First-principles data

hcp Ru was studied in EAM (force field), where its average volume per atom equals 14 Å³/atom. Measurements on Ru (P63/mmc) find a volume of 13.55 Å³/atom (diffraction).
TaNbPt2Pd8 (C2/m) was studied in HSE, where its average volume per atom equals 15 Å³/atom.
Within rSCAN, LuSeCl (F-43m, #216) is found to have an average volume per atom of 24 Å³/atom.
In8Au3Cu (Pm-3m, #221) was studied in rMS-RPBEl, where its average volume per atom equals 23 Å³/atom.
Within PET-MAD-S 1.6 (machine-learned potential), Cd6TeSe5 (P31m) is found to have an average volume per atom of 30 Å³/atom.
Within GGA-PBEsol, ZnO (P3m1, #156) (-1.2% biaxial strain in the (0001) plane) is found to have an average volume per atom of 12 Å³/atom. In experiments on unstrained ZnO (P63mc), the volume is 11.90 Å³/atom (298 K, diffraction).
delafossite CuLaO2 (R-3m, #166) was studied in HSE, where its average volume per atom equals 18 Å³/atom. Experiment gives it a volume of 18.10 Å³/atom (diffraction).
Within DFT-LDA, HgPd7 (Fm-3m, #225) is found to have an average volume per atom of 15 Å³/atom.
GaYF6 (R-3, #148) was studied in r²SCAN, where its average volume per atom equals 15 Å³/atom.
Within GGA-PBEsol, MgTe (Cm, #8) is found to have an average volume per atom of 33 Å³/atom. In experiments on MgTe (P63mc), the volume is 33.00 Å³/atom (diffraction).
Within PET-MAD-S 1.6 (machine-learned potential), ordered KGaSTe0.5Se0.5 (Pm, #6) is found to have an average volume per atom of 33 Å³/atom.
Within DFT-LDA, Al3Ru2Cd (P4/mmm, #123) is found to have an average volume per atom of 14 Å³/atom.
MoTi3Si2 (Fmm2, #42) (+1% uniaxial strain along [010]) was studied in MS-B86bl, where its average volume per atom equals 15 Å³/atom.
Within HSE, MnSr2O3 (Immm, #71) is found to have an average volume per atom of 15 Å³/atom.
Rb2BaCd2O4 (C2/m) was studied in HSE, where its average volume per atom equals 21 Å³/atom.
SrIrCd2 (Cm) was studied in GGA-PBEsol, where its average volume per atom equals 25 Å³/atom.